formula  space group  system  theory  result  measured
VTcI6  P31m  -  r2SCAN+rVV10  largest atom-resolved magnetic moment 2.24 Bohr magnetons; spontaneous magnetization 0.00 T; FM stabilisation energy against the most favourable competing order -97 meV per magnetic atom  -
Bi2GeTe4  R-3m  -  r2SCAN+rVV10  volume 32.5 Å³/atom  volume = 29.61 Å³/atom (diffraction)
YbAu  Pnma  -  r²SCAN  compression modulus 68 GPa  -
PbHoF5  C2/c  -  HSE06  D_calc 7.86 g/cm³; energy above the convex hull of competing phases 11 meV atom⁻¹  -
CaCuGaP2  P3m1  -  r2SCAN+rVV10  D_calc 4.21 g/cm³; energy above the convex hull of competing phases 98 meV atom⁻¹; cohesive energy 4.00 eV/atom  -
Li2Sr4Mg6N7  P3m1  -  r2SCAN+rVV10  monolayer ionization potential 3.44 eV; work function difference ΔΦ between the two faces of a free-standing layer 0.75 eV; computed ΔEg (free-standing 1L − bulk) 0.00 eV; net magnetic moment per unit area of a freestanding monolayer 0 μB per nm²; exfoliation energy normalised by in-plane area 58.5 meV Å⁻²  -
Na2PtBr6  Fm-3m  -  r2SCAN+rVV10  volume 28.6 Å³/atom  -
LaBiO3  R3c  -  HSE06  magnetization M 0.00 μ_B/atom  -
ordered Cs0.25Rb0.75Cl  Im-3m  -  PBE0  computed Eg^dir 6.90 eV; D_calc 3.38 g/cm³  -
CoVO4  Cmcm  temperature: 1200  PET-MAD corrected by r2SCAN+U, by classical dynamics at 300 K  coefficient of linear thermal expansion (CLTE) at 300 K from MD simulations using a DFT-corrected machine-learning potential 6.8 ppm/°C  -
KCuO  I4/mmm  -  PBE  D_calc 3.20 g/cm³; energy above the convex hull of competing phases -60 meV atom⁻¹; cohesive energy 3.49 eV/atom  KCuO (KAgO type, I-4m2): density = 3.27 g/cm³ (directly measured density)
CsPb  P42/nmc  -  r²SCAN  D_calc 5.50 g/cm³; cohesive energy 2.14 eV/atom  -
CsFePdF6  Pmmm  -  r2SCAN+U  D_calc 4.68 g/cm³; energy above the convex hull of competing phases 84 meV atom⁻¹  CsFePdF6 (cubic, Fd-3m): density = 4.51 g/cm³ (X-ray)
Eu7Mn2S10  R-3m  -  PBE  formation enthalpy -1.72 eV/atom  -
EuSO4  Cmcm  -  PBEsol  PBEsol bandgap without the f bands for the valence state in the Hubbard-I approximation 5.7 eV  -
fct CoPt  -  -  PBE  D_calc 15.60 g/cm³; energy above the convex hull of competing phases -9 meV atom⁻¹; cohesive energy 5.36 eV/atom; electronic density of states at the Fermi level N(EF) 1.03 per eV per atom  CoPt (phase not stated): density = 15.7 g/cm³ (X-ray density)
CrV3O8  C2/m  -  r2SCAN+U  magnetization M 0.42 μ_B/atom  -
ThZn2  P6/mmm  -  r²SCAN  magnetization M 0.00 μ_B/atom  -
FeSb2Se4  C2/m  -  r2SCAN+rVV10  largest atom-resolved magnetic moment 3.39 Bohr magnetons; spontaneous magnetization 0.00 T; FM stabilisation energy against the most favourable competing order -31 meV per magnetic atom  -
Ti2TcCu  Fm-3m  -  r²SCAN  D_calc 7.36 g/cm³; cohesive energy 5.22 eV/atom; electronic density of states at the Fermi level N(EF) 0.98 per eV per atom  -
Sc2S3  Immm  -  r2SCAN+rVV10, harmonic  lowest zone-centre optical mode frequency calculated with r2SCAN (negative if imaginary) 129 cm⁻¹; highest optical phonon frequency at the Gamma point calculated with r2SCAN without LO/TO splitting 332 cm⁻¹; lowest r2SCAN phonon frequency at zone-boundary points q = G/2 (negative if imaginary) 57 cm⁻¹; phonon ω_min (r2SCAN, negative if imaginary, else 0) 0 cm⁻¹; r²SCAN maximum phonon frequency ω_max 427 cm⁻¹; mode-averaged phonon frequency ω_avg from the r2SCAN meta-GGA 230 cm⁻¹  -
K2PdI6  Fm-3m  -  HSE06  computed Eg^dir 0.32 eV  -
Cu2GeTe3  Imm2  -  r²SCAN  volume 26.8 Å³/atom  -
K2Ta3Cl9  C2/m  -  r2SCAN+rVV10  formation enthalpy -1.81 eV/atom  -